First-principles data

## Sc6CoZn5 in Immm
PET-OMat-S (machine-learned potential) results
lowest q = 0 optical phonon frequency ν_opt (minus sign if imaginary): 62.93 cm-1

## cubic SiH4 (silane) in I-43m, no. 217, -0.8% biaxial strain in the (111) plane
r2SCAN+D3(BJ) results
remark: doubtful: two programs disagree under rVV10
volume per atom: 13.0 Å3/atom

## rhombohedral KBiCl6 in R-3m, no. 166
PET-OMat-S (machine-learned potential) results
lowest q = 0 optical phonon frequency ν_opt (minus sign if imaginary): -49.31 cm-1

## triclinic C40H60N2O6 in P-1, no. 2, at 4 GPa
N12-SX results
calculated band gap: 1.60 eV
measured: C40H60N2O6 (P-1): optical gap = 1.91 eV (film, optical absorption)